Computed values

crystal, symmetry, system, functional, average volume per atom [Å^3/atom], experimental value
NiSi₃P₄, I4̄2m, 4 GPa, PBE, 17.1, NiSi3P4 (I-42m) at ambient pressure: volume = 17.22 Å³/atom (diffraction)